Computed values

PBE+D3(BJ) run on demicheleite-(Cl) (bismuth sulfochloride) finished: computed bandgap energy = 1.76 eV; vs measured: band gap = 1.89 eV (experimental value quoted from Springer Materials)
HSE06 hybrid DFT run on ScNiBi (F4̄3m), on the lattice of ScNiSb finished: computed bandgap energy = 0.30 eV
HSE06 hybrid DFT run on Sn2PtTe3S2Se (P3m1) finished: computed bandgap energy = 0.00 eV
r2SCAN meta-GGA run on MgZn₃S₄ (Pmm2), +3% biaxial strain in the (001) plane finished: computed bandgap energy = 2.55 eV; vs measured: Zn0.75Mg0.25S (alloy, P63mc): band gap = 3.95 eV (film, 300 K, optical transmission)
HSEsol run on HfWO5 (Pmc21) finished: computed bandgap energy = 1.78 eV
HSE06@PBE run on SnMgSiGeN₄ (Cm) finished: computed bandgap energy = 1.73 eV
PBE+D3(BJ) run on MgSnO2 (P4mm), on the lattice of CdSnO2 finished: computed bandgap energy = 1.40 eV
HSE06@PBE run on YBiSbO₄Br (I4/mmm) finished: computed bandgap energy = 1.85 eV
HSE06@PBE run on InGa₂AlO₆ (R3), R3 order with 23% unlike pairs finished: computed bandgap energy = 3.92 eV
DFT (PBE) run on Tl₂SbBi (P4/mmm), -2% uniaxial strain along [001] finished: computed bandgap energy = 0.00 eV
HSE06@PBE run on GaAlN2 (P3m1), -1.5% biaxial strain in the (0001) plane, other dimensions held finished: computed bandgap energy = 3.89 eV
DFT (PBE) run on HfNbSi₂ (Pmmn) finished: computed bandgap energy = 0.00 eV
rev-vdW-DF2 run on SiMo₄Ge₇ (Pm), -0.5% biaxial strain in the (001) plane finished: computed bandgap energy = 0.00 eV
DFT (PBE) run on TaNb5CN5 (P3m1) finished: computed bandgap energy = 0.00 eV
DFT (PBE) run on pre-perovskite lead titanate (I4/m), -2.25% biaxial strain in the (110) plane, other dimensions held finished: computed bandgap energy = 2.50 eV
DFT-LDA run on sulvanite Cu₃VS₄ finished: computed bandgap energy = 0.97 eV; vs measured: optical gap = 1.3 eV (at an unstated temperature, by infrared absorption)
DFT (PBEsol) run on tin monoxide, 2D slab, +1% uniaxial strain along a shortest lattice vector finished: computed bandgap energy = 2.97 eV
r2SCAN meta-GGA run on HgSnSTe (P4/mmm) finished: computed bandgap energy = 0.00 eV
DFT-LDA run on lithium zinc antimonide (P6₃mc), -1.2% uniaxial strain along [010] finished: computed bandgap energy = 0.43 eV
DFT (PBEsol) run on HfNb3N4 (Cm) finished: computed bandgap energy = 0.00 eV
DFT (PBEsol) run on half-Heusler TiNiSi finished: computed bandgap energy = 0.78 eV
DFT (PBE) run on RuNi₂Ge (Fm3̄m), on the lattice of RuNi2Cd finished: computed bandgap energy = 0.00 eV
AM05 run on W₂MoN₃ (P3m1), +2% biaxial strain in the (0001) plane, other dimensions held finished: computed bandgap energy = 0.00 eV
RPBE run on Zn2AsBr (P3m1) finished: computed bandgap energy = 0.00 eV